Compound; Space group; System; experiment; Method; Remark; Theoretical band gap [eV]
BC8 elemental silicon; -; +3% uniaxial strain along [001]; unstrained Si (Ia-3): band gap 0.03 eV (far-infrared transmission); GFN1-xTB (tight binding); -; 0.00
TaNbAs4; Cm; +3% uniaxial strain along [001]; -; HISS+SOC; doubtful: so small a gap may close between the k-points; 0.05
BeCd3S2Te2; Fmm2; -; -; mBJ; -; 1.72
cubic K3 Nb1 S4; I4̄3m; on the lattice of Tl3NbS4; -; DD-r²SCANH+SOC; -; 4.12
trigonal ordered In₀.₅Ga₀.₅N; P3m1; -; In0.5Ga0.5N (alloy, wurtzite, P63mc): band gap 1.75 eV (film, 295 K, optical absorption); TASK; -; 1.21
trigonal Al1 Ga1 In1 N3; P3m1; +1% uniaxial strain along [0001]; -; r²SCAN; -; 1.11
orthorhombic Al1 H1 I1; Immm; -; -; GW (G0W0@r²SCAN); -; 1.16
L12 MnNi₃; Pm3̄m; +0.8% biaxial strain in the (001) plane; unstrained MnNi3 (ordered fcc, Pm-3m): band gap 0 eV (metallic, no gap); HSE12s; doubtful: the cell isn't fully relaxed; 0.00